First-principles data

Vanadium incorporated on the Sn sublattice in monoclinic SnSi2O6 (space group C2) (1/4 substitution) was studied in HSE03, where its computed HOMO-LUMO gap equals 2.623 eV, its cell spin magnetic moment equals 1 μB and its maximum spin magnetic moment on a single atom equals 0.736 μB.
wurtzite copper(I) chloride(11-20) (film 5.6 angstroms in thickness) was studied in PET-OMAD-S (machine-learned potential), where its surface energy equals -0.02 J/m^2.
Within PBE, cubic tin disulfide(001) (space group Fd-3m) (film 10.6 angstroms in thickness) is found to have a CBM depth below vacuum of 5.15 eV. In experiments on SnS2 (2H polytype, hexagonal layered, P-3m1), the electron affinity is 4.16 eV (single crystal, (001) face, 300 K, IPES and XPS secondary electron cut-off).
Within PBEsol, AgSbTeSe (space group I-4m2) is found to have a mean atomic volume of 24.9 Å^3/atom.
Within MACE-MPA-0 (machine-learned potential), a Hg_Si center in tetragonal SiAl7 (space group P4/mmm) (1/8 substitution) is found to have a substitution energy E_sub of 0.30 eV.
Within PBEsol, the (11-20) surface of ScAgS2 (space group R3m) (7.4 Å film) is found to have a surface energy of 0.57 J/m^2.
A (100) slab of orthorhombic platinum nickel germanide (PtNiGe) (space group Pmmn) (film 7.0 angstroms in thickness) was studied in r2SCAN, where its surface energy equals 1.28 J/m^2.
The (100) surface of BaH2 (space group Pnma) (6.6 Å film) was studied in WC (remark: doubtful: it includes the strain energy of another functional's geometry), where its surface energy equals 0.43 J/m^2.